Computed values

[r²SCAN-L] AuCu3-type PuAl3 (remark: not the ground state; doubtful): density of states within about 0.2 eV of the Fermi level = 1.532 states/eV per atom, spin polarisation near the Fermi level = 69.21 %, largest spin moment on one atom = 5.006 μB
[MS2] Pb2SnHgS4 (No. 10): density of states within about 0.2 eV of the Fermi level = 0.096 states/eV per atom
[rVV10] Hf2ReS3Se3 (No. 8): density of states within about 0.2 eV of the Fermi level = 0.246 states/eV per atom
[PBEsol] CuAg5 (Cmmm), +1.5% biaxial strain in the (001) plane (remark: doubtful: the k-mesh, or the interpolation on it, may be too coarse): density of states within about 0.2 eV of the Fermi level = 0.277 states/eV per atom
[r²SCAN+SOC] CsCl-type AgLa (Pm-3m) (remark: doubtful: the average over energy may be far from the value at the Fermi level itself, and can even change the other way): density of states within about 0.2 eV of the Fermi level = 0.839 states/eV per atom
[HSE06] W2Ti (No. 63), cell parameters taken from W2Mo: density of states within about 0.2 eV of the Fermi level = 0.701 states/eV per atom
[TPSS] CaCd (No. 62): density of states within about 0.2 eV of the Fermi level = 0.827 states/eV per atom
[r2SCAN] uranium arsenide (No. 194), wurtzite input cell: density of states within about 0.2 eV of the Fermi level = 0.349 states/eV per atom, mean Fermi velocity = 2.193 10⁵ m/s, spin polarisation near the Fermi level = 72.90 %, largest spin moment on one atom = 2.724 μB, energy relative to the Pm-3m structure = 101.2 meV/atom [observed: UAs (Fm-3m): ordered moment 2.2 μB (for U)]